DFT results

PET-OMAD-S (machine-learned potential) predicts that BN (F-43m) has a volume per atom of 5.9 A^3/atom. When it is measured, the volume is 5.91 Å³/atom (diffraction).
MACE-MPA-0 (machine-learned potential) gives Cd3HgSn4Se4 (P3m1) a volume per atom of 27.8 A^3/atom.
r2SCAN meta-GGA gives Sr2MnTeO6 (Fm-3m) (remark: not the ground state) a volume per atom of 13.0 A^3/atom.
revTPSS predicts that NiCo2SiGe (P-6m2) (at 3 GPa) has a volume per atom of 11.7 A^3/atom.
r2SCAN meta-GGA gives Y2S2Te (P-3m1) a volume per atom of 26.6 A^3/atom.
DFT (PBEsol) gives LiCa2AgBr6 (R3) (+1.5% uniaxial deformation along [1-100]) a volume per atom of 27.8 A^3/atom.
PET-OMat-S (machine-learned potential) gives GeSi2N4 (Fd-3m) a volume per atom of 9.0 A^3/atom.
MS-PBEl predicts that MgSc2Pd3 (P4/mmm) has a volume per atom of 17.4 A^3/atom.